Calculated properties

* LaYNb2O8 (C2): SevenNet-l3i5 (machine-learned potential) volume 13.6 Å³ per atom
* rhombohedral Sb (R-3m), +1% biaxial strain in the (0001) plane: DFT-r2SCAN volume 31.7 Å³ per atom; vs experiment: unstrained Sb (R-3m): volume = 29.99 Å³/atom (78 K, diffraction)
* Sb4O4SeTe (C2/m): PBE+D3(BJ) volume 17.6 Å³ per atom
* LaYLu2O6 (Pm), -2% uniaxial strain along [100]: PET-OMAD-S (machine-learned potential) volume 13.8 Å³ per atom
* Ti6C5N (P-3m1): DFT-r2SCAN volume 10.1 Å³ per atom
* CrWN2 (R-3m): DFT-PBEsol (remark: not the ground state) volume 9.4 Å³ per atom
* Te2MoO9 (P4/mmm): DFT-PBE volume 14.0 Å³ per atom
* HgHF (F-43m): PET-MAD-S 1.6 (machine-learned potential) volume 13.4 Å³ per atom